First-principles data

r²SCAN+D3(BJ) gives Pt₃PdSe₈ (space group R3̄m) an average volume per atom of 22.3 A^3/atom. r²SCAN-L predicts that Ta₂C₃ (space group Cmcm) (remark: doubtful: it includes the strain energy of another functional's geometry) has a formation energy per atom of 0.34 eV atom⁻¹. OFR2 gives 1T-VS2 (space group P-3m1) a DOS within ~0.2 eV of E_F of 0.750 states/eV per atom and an average band velocity magnitude at E_F of 2.996 10⁵ m/s. vdW-DF-cx gives Cl (space group Cmce) (at a pressure of 1.5 GPa) (remark: without LO-TO splitting) a highest phonon wavenumber at q = 0 (without LO–TO splitting) of 432 1/cm. In experiments on Cl (Cmce) at ambient pressure, the highest zone-centre phonon is 539 cm⁻¹ (Raman spectroscopy). DFT (r2SCAN) predicts that CPb₃ (space group Pmmn) has a formation energy per atom of 0.79 eV atom⁻¹. DFT (r2SCAN) predicts that Rb₂MnI₆ (space group Fm3̄m) has a largest atomic spin magnetic moment of 3.750 Bohr magnetons. hybrid DFT (HSE06) gives MgSc2Rh (space group P4/mmm) a single-crystal elastic constant C44 of 60.24 GPa, a Poisson's ratio ν_H in the Hill approximation of 0.306, a longitudinal wave velocity of the polycrystalline aggregate of 5.117 km s⁻¹, a transverse wave speed c_T in a polycrystalline solid of 2.703 km s⁻¹ and an elastic Debye temperature θ_D of 332.5 K. DFT (PBEsol) predicts that BaBiAsO₆ (space group P312) (remark: doubtful) has a hole effective mass (harmonic mean over directions) of 4.929 m_e. TM predicts that SnZnGe₂O₆ (space group R3) has a computed E_gap of 2.53 eV. Hartree-Fock gives ThTlAuSe₃ (space group Cmcm) a strong-absorption onset (α = 10 μm⁻¹) of 7.909 eV, a reflectance at 589 nm of 13.58 %, a refractive index n (λ = 589 nm) of 2.167, an extinction coefficient k at 589 nm of 0.000, a refractive index n (λ = 193 nm) of 2.575 and an extinction coefficient k at 193 nm of 0.000. DFT (r2SCAN) gives CoGaAl (space group P4₂/mmc) (+1% strain applied along the [001] axis) a cell parameter a of 4.069 Å, a unit-cell edge length c of 5.289 Å, a ρ of 5.902 g/cm3, an average nearest-neighbor distance ⟨d_NN⟩ of 2.426 Å, a shortest center-to-vertex distance in the Co coordination polyhedron of 2.426 Å and a maximum first-shell bond length around cobalt of 2.645 Å. SevenNet-0 (machine-learned potential) gives CoPt₅Zn₄ (space group P4/mmm) (ε_biax = -0.5% in the (001) plane) an E_strain of 0.330 meV per atom and an average in-plane stress (tensile positive) of -0.743 GPa.